Computed values

Calculations on Ba₆RuOsN₆O in R3, rhombohedral with HSE06 yield a calculated band gap of 0.0 eV.
Calculations on Mo₂CoNiSi₂(11-20) in R3m, rhombohedral (5.8 Å thin film) with PET-OMat-S (machine-learned potential) yield a surface energy γ of 1.8 J/m2.
Calculations on a neutral aluminum-on-indium antisite defect (AlIn) (site 4 of 5) in In₅AlN₆ in P3m1, trigonal (vs. pure elements, 36 atoms/cell) with PBEsol yield a defect formation energy of -2.8 eV.
Calculations on a neutral native yttrium interstitial (Yᵢ) in Chevrel-phase YMo₆S₈ in R-3, rhombohedral (vs. pure elements, 30 atoms/cell) with HSE06 (remark: doubtful: it includes the strain energy of another functional's geometry) yield a defect formation energy of -1.7 eV.
Calculations on a neutral hafnium monovacancy (VHf) (next to 6 N) in CrHfCN in P3m1, trigonal (calculated in a cell of 48 atoms) with r2SCAN+rVV10 yield a mean density of states in a window of roughly ±0.4 eV centred on EF of 0.336 states/eV per atom, a spin polarisation near the Fermi level of 72.85 %, a total magnetization of the cell of 30.17 μ_B and a maximum atom-resolved spin moment of 2.482 μ_B.
With LDA, we obtain for Cu₂ZnGeS₂Se₂(010) in Pmn2₁, orthorhombic (13.2 Å thin film) a calculated Eg^dir of 0.584 eV. Experimentally, Cu2ZnGeS2Se2 (alloy, I-4) has a band gap of 1.69 eV (film, external quantum efficiency edge).
Calculations on a neutral Al-on-Cu antisite (next to 3 Ag, 6 Al, 2 Cu and 3 Ni) in NiAgCu4Al2 in R3m (32-atom cell) with r2SCAN yield a mean density of states in a window of roughly ±0.4 eV centred on EF of 0.295 states/eV per atom.
Calculations on Ca₂Pd₃(100) in P4/mbm, tetragonal (14.0 Å thin film) with HSE06 yield a calculated band gap of 0.0 eV.
With HSE06, we obtain for Pt substituting for Ir (next to 4 Ir and 4 Ni) in La2Ir5Ni5 in Pmmm (1 in 10) a mean density of states in a window of roughly ±0.4 eV centred on EF of 0.550 states/eV per atom.
With LDA, we obtain for Mg₂Cd₂S₃Se in Cm, monoclinic (remark: doubtful) a direction-averaged hole mass mh (harmonic mean) of 0.462 mₑ.
Calculations on Nb₄Cr₄CN₃ in Amm2, orthorhombic with r2SCAN yield a cell length a of 3.023 angstrom, a lattice constant b of 6.052 angstrom and a c-axis length of 14.70 angstrom.
With r2SCAN, we obtain for a neutral native phosphorus interstitial (Pᵢ) in TaNbMo₅P₇ in P3m1, trigonal (calculated in a cell of 42 atoms) a largest host-atom relaxation distance of 0.951 angstrom.
With r2SCAN, we obtain for a neutral tungsten monovacancy (VW) (site 1 of 4) in TaW₄MoN₆ in P3m1, trigonal (vs. pure elements, 48 atoms/cell) a defect formation energy of 0.7 eV.
Calculations on the (010) surface of BaSrCrO4 in P21/m (8.7 Å film) with HSE06 yield a calculated band gap of 2.9 eV.
Calculations on Cs2InCrI3Cl3 in Fmm2 with r2SCAN yield a V/N of 37 Å^3/atom.
Calculations on a sheet of ZrSnS4 in C2/m (1 layer) with TASK yield an ionization potential (IP) of 7.1 eV.